copper disulphide [#205]; GGA-PBE; a-axis lattice constant: 5.821 angstrom; ρ: 4.298 g/cm3; average distance from each atom to its closest neighbor: 2.178 angstrom; closest atom–atom distance: 2.032 angstrom [observed: a = 5.79 Å (pyrite), density = 4.24 g/cm³ (pyrite type)]
orthorhombic palladium monosilicide; GGA-PBEsol; a-axis lattice constant: 5.545 angstrom; b: 3.452 angstrom; unit-cell edge length c: 6.076 angstrom; ρ: 7.680 g/cm3; average distance from each atom to its closest neighbor: 2.430 angstrom; closest atom–atom distance: 2.430 angstrom [observed: a = 5.617, b = 3.391, c = 6.153 Å (diffraction, on the paper's own axes), density = 7.69 g/cm³]
ScYSiO5 [#5], F(O) defect (site 3 of 10), 1 out of 20; r2SCAN meta-GGA; a-axis lattice constant: 14.19 angstrom; b: 6.592 angstrom; unit-cell edge length c: 10.25 angstrom; average distance from the impurity site to its closest neighbour: 1.676 angstrom; change in average atomic volume: 1.560 %
Ge3Si3N8 [#5], Bi(Si) defect (site 1 of 2), 1 out of 6; GGA-PBE; a-axis lattice constant: 9.585 angstrom; b: 6.918 angstrom; unit-cell edge length c: 6.693 angstrom; average of the 4 shortest interatomic distances from the doping site: 2.211 angstrom; change in average atomic volume: 6.230 %
wurtzite aluminium nitride [#186], C(N) defect, 1 out of 18; GGA-PBEsol; a-axis lattice constant: 3.133 angstrom; unit-cell edge length c: 4.965 angstrom; average of the 4 shortest interatomic distances from the doping site: 1.956 angstrom; change in average atomic volume: 0.987 %
ZnCd2Se2Te [#1]; GGA-PBEsol; a-axis lattice constant: 4.290 angstrom; b: 8.192 angstrom; unit-cell edge length c: 10.27 angstrom; ρ: 5.696 g/cm3; average distance from each atom to its closest neighbor: 2.573 angstrom; mean nearest-neighbour (NN) distance of selenium for a coordination number of 4: 2.582 angstrom
ferroelectric lithium metaniobate; GGA-PBE; a-axis lattice constant: 5.183 angstrom; unit-cell edge length c: 14.00 angstrom; ρ: 4.524 g/cm3; average distance from each atom to its closest neighbor: 1.923 angstrom; closest atom–atom distance: 1.884 angstrom [observed: a = 5.15, c = 13.864 Å (single crystal, 298 K, congruent composition), density = 4.64 g/cm³ (trigonal 3m, single crystal)]
tongbaite (trichromium dicarbide); GGA-PBE; a-axis lattice constant: 5.480 angstrom; b: 2.788 angstrom; unit-cell edge length c: 11.46 angstrom [observed: a = 5.54, b = 2.833, c = 11.494 Å (diffraction, on the paper's own axes)]
cadmium thioindate [#40]; r2SCAN meta-GGA; a-axis lattice constant: 8.074 angstrom; b: 8.084 angstrom; unit-cell edge length c: 11.26 angstrom; ρ: 4.250 g/cm3; average distance from each atom to its closest neighbor: 2.467 angstrom; mean nearest-neighbour (NN) distance of indium for a coordination number of 4: 2.489 angstrom [observed: CdIn2S4 (spinel, Fd-3m): density = 4.934 g/cm³ (X-ray density)]
B3 aluminum monophosphide; DFT-LDA; a-axis lattice constant: 5.437 angstrom; ρ: 2.396 g/cm3; average distance from each atom to its closest neighbor: 2.354 angstrom; mean nearest-neighbour (NN) distance of phosphorus for a coordination number of 4: 2.354 angstrom [observed: a = 5.46 Å (cubic), density = 2.4 g/cm³ (cubic, 300 K)]
CdHfO3 [R3c], Ta substituting for Hf, 1 in 6; GGA-PBEsol; a-axis lattice constant: 5.551 angstrom; unit-cell edge length c: 14.13 angstrom; average of the 6 shortest interatomic distances from the doping site: 2.002 angstrom; change in average atomic volume: -0.293 %
GeSi2 [#156]; GGA-PBE; a-axis lattice constant: 3.936 angstrom; unit-cell edge length c: 9.635 angstrom; ρ: 3.309 g/cm3; average distance from each atom to its closest neighbor: 2.397 angstrom; d_min (non-H atoms only): 2.368 angstrom
wurtzite zinc monosulfide, P(S) defect, 1 out of 18; GGA-PBE; a-axis lattice constant: 3.839 angstrom; unit-cell edge length c: 6.332 angstrom; average of the 4 shortest interatomic distances from the doping site: 2.324 angstrom; change in average atomic volume: 0.112 %
rock-salt lanthanum monoselenide; GGA-PBEsol; a-axis lattice constant: 6.020 angstrom; ρ: 6.634 g/cm3; average distance from each atom to its closest neighbor: 3.010 angstrom; closest atom–atom distance: 3.010 angstrom [observed: a = 6.066 Å (NaCl type)]
TiHfSi4 [#22]; GGA-PBE; a-axis lattice constant: 4.935 angstrom; b: 8.460 angstrom; unit-cell edge length c: 8.766 angstrom
Al3Ga2P2As3 [#8], S(P) defect (next to 3 Al and 1 Ga), 25% S doping; GGA-PBE; a-axis lattice constant: 20.91 angstrom; b: 3.976 angstrom; unit-cell edge length c: 5.648 angstrom; average of the 4 shortest interatomic distances from the doping site: 2.477 angstrom; change in average atomic volume: 0.752 %
rock-salt stannous selenide, Al(Sn) defect, 1 out of 16; GGA-PBEsol; a-axis lattice constant: 5.919 angstrom; average of the 6 shortest interatomic distances from the doping site: 2.739 angstrom; change in average atomic volume: -1.383 %
Sn4GeSi3 [#160], In(Sn) defect (site 1 of 4), biaxial ε∥ = +1% on (0001), 6.25% In; GGA-PBEsol; a-axis lattice constant: 4.266 angstrom; unit-cell edge length c: 42.23 angstrom; average of the 4 shortest interatomic distances from the doping site: 2.728 angstrom; change in average atomic volume: 0.602 %
PdAu [R-3m], Hg substituting for Au, 1 in 16; DFT-LDA; a-axis lattice constant: 2.813 angstrom; unit-cell edge length c: 13.54 angstrom; average of the 12 shortest interatomic distances from the doping site: 2.811 angstrom; change in average atomic volume: 0.460 %
lacunar spinel Nb4GaSe8; GGA-PBEsol; a-axis lattice constant: 10.36 angstrom; ρ: 6.408 g/cm3; average distance from each atom to its closest neighbor: 2.489 angstrom; closest atom–atom distance: 2.436 angstrom [observed: a = 10.44 Å (powder, 300 K, X-ray diffraction)]
orthorhombic platinum monosilicide; r2SCAN meta-GGA; a-axis lattice constant: 5.614 angstrom; b: 3.612 angstrom; unit-cell edge length c: 5.948 angstrom [observed: a = 5.595, b = 3.603, c = 5.932 Å (diffraction, on the paper's own axes)]
Al4Ga2As3Sb3 [#8], Se(Sb) defect (site 1 of 3), 16.7% Se doping; r2SCAN meta-GGA; a-axis lattice constant: 17.98 angstrom; b: 4.180 angstrom; unit-cell edge length c: 8.409 angstrom; average of the 4 shortest interatomic distances from the doping site: 2.580 angstrom; change in average atomic volume: -1.211 %
K5Te3 [P-1], Bi substituting for Te (10-fold site), 1 in 12; GGA-PBE; a-axis lattice constant: 6.601 angstrom; b: 10.41 angstrom; unit-cell edge length c: 10.24 angstrom; average of the 10 shortest interatomic distances from the doping site: 3.865 angstrom; change in average atomic volume: 0.866 %
Bi2Sb2Se3Te3 [#12]; GGA-PBEsol; a-axis lattice constant: 19.96 angstrom; b: 4.199 angstrom; unit-cell edge length c: 7.241 angstrom; ρ: 7.058 g/cm3; average distance from each atom to its closest neighbor: 2.890 angstrom; β angle of the conventional unit cell: 96.53 deg
molybdenum(IV) selenide, sheet, with +0.5% equibiaxial strain applied in the sheet plane; GGA-PBEsol; a-axis lattice constant: 3.283 angstrom; distance between the outermost atomic planes: 3.315 angstrom
Hg2Cd5SeTe6 [#44]; r2SCAN meta-GGA; a-axis lattice constant: 4.605 angstrom; b: 32.18 angstrom; unit-cell edge length c: 6.486 angstrom
thallium tetrafluoroaluminate [#123]; GGA-PBEsol; a-axis lattice constant: 3.650 angstrom; unit-cell edge length c: 6.326 angstrom; ρ: 6.055 g/cm3; average distance from each atom to its closest neighbor: 1.987 angstrom; mean nearest-neighbour (NN) distance of thallium for a coordination number of 8: 2.928 angstrom [observed: a = 3.659, c = 6.438 Å (diffraction), density = 6.09 g/cm³ (tetragonal)]
cadmium dichloride [#166]; r2SCAN+D3(BJ); a-axis lattice constant: 3.842 angstrom; unit-cell edge length c: 17.37 angstrom; ρ: 4.112 g/cm3; average distance from each atom to its closest neighbor: 2.642 angstrom; mean interlayer distance: 5.791 angstrom [observed: a = 3.86, c = 17.5 Å (C19), density = 4.05 g/cm³ (hexagonal)]
Ni2Fe3 [#166]; GGA-PBEsol; a-axis lattice constant: 3.968 angstrom; unit-cell edge length c: 12.09 angstrom; ρ: 8.605 g/cm3; average distance from each atom to its closest neighbor: 2.393 angstrom; closest atom–atom distance: 2.377 angstrom
Sc2Sb2Se3Te3, sheet; GGA-PBEsol; a-axis lattice constant: 3.989 angstrom; b: 7.128 angstrom; average distance from each atom to its closest neighbor: 2.755 angstrom; distance between the outermost atomic planes: 6.847 angstrom; mean nearest-neighbour (NN) distance of selenium for a coordination number of 3: 2.724 angstrom
Al4PAs2Sb [Pmm2]; r2SCAN meta-GGA; a-axis lattice constant: 4.065 angstrom; b: 8.151 angstrom; unit-cell edge length c: 5.729 angstrom
fcc elemental rhodium; GGA-PBE; a-axis lattice constant: 3.830 angstrom; ρ: 12.17 g/cm3; average distance from each atom to its closest neighbor: 2.708 angstrom; closest atom–atom distance: 2.708 angstrom [observed: a = 3.804 Å (fcc), density = 12.44 g/cm³ (at STP)]